Simulation summary

At the SCAN level, Cs2SO4 (Pnma) (remark: without LO-TO splitting) shows a top zone-centre optical mode of 1138 cm-1. At the LAK level, Bi2Ba3TeO9 (P-3c1) shows a cell volume per atom of 17.0 A^3/atom. Measurements on Bi2Ba3TeO9 (P-3c1) find a volume of 16.41 Å³/atom (diffraction).